## TiAlGe (space group P4/nmm)
r²SCAN results
modulus of rigidity: 72 GPa
Young's modulus of elasticity: 178 GPa

## NaCd26Se26At (space group F-43m)
HSEsol results
net magnetization: 0.00 μ_B/atom

## Sr2ZrSnSi2O10 (space group P21/c), (100) surface
r²SCAN results
EA (semi-local DFT): 1.90 eV
ionisation energy I at the semilocal level: 6.76 eV

## Cs2VSbSeS4 (space group Pnma)
r2SCAN+rVV10 results
mean atomic volume: 33.9 Å³ per atom

## K3Cu3W2S7 (space group P21), neutral Cu vacancy
r²SCAN results
change in net magnetic moment per vacancy: 0.82 Bohr magnetons

## RaAl3Si (space group P4/nmm)
r²SCAN results
calculated density: 4.73 g/cc
decomposition energy (negative if stable): 61 meV per atom
atomization energy per atom: 3.57 eV/atom
electronic density of states at the Fermi level N(EF): 0.26 per eV per atom

## Mg2IrCu3 (space group P63/mmc)
r²SCAN results
net magnetization: 0.00 μ_B/atom

## WMo (space group Cmmm), dilute Zn dopant
r²SCAN results
solution enthalpy ΔH_sol of zinc: 0.81 eV
solution energy of Zn at the solubility limit: 0.92 eV
Zn impurity relaxation volume Ω_rel: -1.6 Å^3
binding energy of the zinc–vacancy complex: 0.20 eV

## Pt8GaAs (space group P4/m), (120) surface
r2SCAN+rVV10 results
work function φ: 5.34 eV

## barium iridate (BaIrO3) (space group Pnma)
r²SCAN results
maximum atomic magnetic moment μ_max: 0.17 Bohr magnetons
magnetization: 0.06 T
magnitude of the spin polarisation of the Fermi-level density of states: 48 %
measured: BaIrO3 (9-layer polytype, C2/m): saturation moment per atom 0.006 μB (5 K, magnetisation)

## GaMo3Te3 (space group P-3)
r2SCAN+rVV10 results
mean atomic volume: 24.1 Å³ per atom

## CdSiTe3 (space group I-42d)
G0W0 from r2SCAN (with r2SCAN's spin-orbit coupling added) results
smallest direct bandgap in single-shot GW (G₀W₀) with spin–orbit effects: 2.15 eV
calculated Eg,dir − Eg (G0W0+SOC): 0.01 eV

## MnNi2 (space group I41/amd)
r²SCAN results
remark: the magnetic order is undecided
net magnetization: 1.63 μ_B/atom

## RbNaTaNCl4 (space group Ama2)
r2SCAN+rVV10 results
calculated density: 3.77 g/cc
decomposition energy (negative if stable): 227 meV per atom
atomization energy per atom: 4.19 eV/atom

## Mg6B14O26(SO4) (space group R3)
r²SCAN results
mean atomic volume: 8.9 Å³ per atom

## MgNi7Si4O16 (space group R-3m)
r2SCAN+U results
remark: the magnetic order is undecided
maximum atomic magnetic moment μ_max: 1.71 Bohr magnetons
magnetization: 0.09 T
ferromagnetic stabilization energy relative to the lowest competing magnetic order: -3 meV per magnetic atom

## Zr2W3Re (space group P63/mmc), (10-10) surface
r²SCAN results
work function φ: 3.89 eV

## V2TeO7 (space group P212121)
r²SCAN results
hole self-trapping energy: 1.01 eV
energy of the self-trapped hole level above the valence band maximum: 2.44 eV

## Th2TiN3 (space group Immm)
r²SCAN results
bulk modulus K: 198 GPa

## SrNb3F9 (space group P-1)
r²SCAN results
bulk modulus K: 28 GPa

## LiTcO2F4 (space group P-421m)
r2SCAN+rVV10 results
ΔHf: -2.27 eV/atom

## (110) AgCdIn2V3O12 surface (space group C2/c)
r²SCAN results
remark: may be polar
surface energy σ: 1.07 J/m2

## (112) V6Mo5Ru surface (space group Immm)
r²SCAN results
surface energy σ: 3.25 J/m2

## Sc2Ga5AlO12 (space group P21)
r²SCAN results
calculated density: 5.12 g/cc
atomization energy per atom: 5.65 eV/atom